Simulation summary

| formula | symmetry | system | measured | theory | remark | V/N [Å3/atom] |
|---|---|---|---|---|---|---|
| Fe5B2Si | I4/mcm | at 9 GPa | - | PET-OMat-S (machine-learned potential) | - | 9.3 |
| Ag-Sn compound Ag4Sn | C2/m, no. 12 | - | - | PET-MAD-S 1.6 (machine-learned potential) | doubtful | 18.7 |
| Ta2Co2AlAs (tantalum cobalt aluminum arsenide) | I-42d, no. 122 | - | - | r²SCAN | - | 15.3 |
| Si7GeSn6 | Imm2, no. 44 | external pressure of 4 GPa | - | GGA-PBEsol | - | 24.6 |
| BiAsTe | Pnma | - | - | vdW-DF2 | - | 36.8 |
| CdLa2MnO6 (cadmium lanthanum manganese oxide) | R3, no. 146 | R3 ordering, 43% unlike pairs | - | MACE-MPA-0 (machine-learned potential) | - | 13.6 |
| GaBPAs | R3m, no. 160 | under biaxial strain of -1.2% in the (0001) plane | - | HSE | - | 16.5 |
| ZnPb2SnS4 | C2/m | - | - | LDA | - | 21.9 |
| Ir-Sn compound IrSn2 | Fm-3m, no. 225 | - | volume 21.22 Å³/atom (diffraction) | r²SCAN | - | 21.5 |
| Mn2SeTe | P3m1, no. 156 | - | - | r²SCAN | not the ground state | 29.1 |
| Co-Ag-Ru compound Co4AgRu5 | P4/mmm, no. 123 | -2% strain applied along the [100] axis | - | GGA-PBEsol | - | 12.3 |
| Ba2Mg6Si2Ge | Cm, no. 8 | - | - | GGA-PBEsol | - | 25.3 |